Within PBE, Zr₂MnSi₄ [Cmcm, no. 63] is found to have a volume of 16.2 Å³/atom.
Within MACE-MPA-0 (machine-learned potential), ordered Ga₀.₅In₀.₅N [R3̄m, no. 166] is found to have a volume of 11.3 Å³/atom.
Within MACE-MPA-0 (machine-learned potential), Ba₂CaHf₃O₉ [P4/mmm, no. 123] is found to have a volume of 14.5 Å³/atom.
Within rigid-ion Morse (force field), B4 magnesium oxide ((101̄0) in-plane biaxial strain of -2%) is found to have a volume of 11.9 Å³/atom. When unstrained MgO (Fm-3m) is measured, the volume is 9.34 Å³/atom (diffraction).